Simulation summary

PET-OMAD-S (machine-learned potential) gives ordered Si0.5Ge0.5 [P3m1] (+1% uniaxial strain along [0001]) a lowest Γ-point phonon frequency excluding acoustic modes (imaginary reported as negative) of 59.46 cm^-1. DFT-PBEsol gives cubic ZrO2 [Fm-3m] (at 2 GPa) a lowest Γ-point phonon frequency excluding acoustic modes (imaginary reported as negative) of 256.3 cm^-1. DFT-PBEsol predicts that ScBiO2S [I4mm] has a lowest Γ-point phonon frequency excluding acoustic modes (imaginary reported as negative) of 53.22 cm^-1. DFT-PBEsol gives alpha-quartz GeO2 [P3221] a lowest Γ-point phonon frequency excluding acoustic modes (imaginary reported as negative) of 120.4 cm^-1, an average ε_∞ of 3.176, an orientationally averaged refractive index in the long-wavelength limit of 1.782 and a birefringence (n_e − n_o) of 0.031. In experiments on it, the refractive index is 1.735 (quartz) and the size of the birefringence is 0.04 (hexagonal). In experiments on GeO2 (P42/mnm), the electronic permittivity is 4.4 (along c).